V$_{2}$CN [P4/mmm], -1.6% biaxial strain parallel to (110)
functional: DFT-LDA
remark: without LO-TO splitting
maximum zone-center phonon frequency (no LO-TO splitting): 684 cm⁻¹

β-Si3N4 [P63/m], started as P63/m
functional: MS2
E$_{f}$: -1.18 eV per atom
expt.: formation enthalpy -828 kJ/mol (powder, 298.15 K, fluorine combustion calorimetry)

YCrGe$_{3}$ [P6$_{3}$/mmc], FM ordering
functional: GGA-PBEsol
atomic volume: 17.4 Å^3/atom

normal spinel magnesium orthotitanate
functional: GGA-PBE
remark: without LO-TO splitting
maximum zone-center phonon frequency (no LO-TO splitting): 748 cm⁻¹
expt.: Mg2TiO4 (alloy, Fd-3m): highest zone-centre phonon 728 cm⁻¹ (Raman spectroscopy)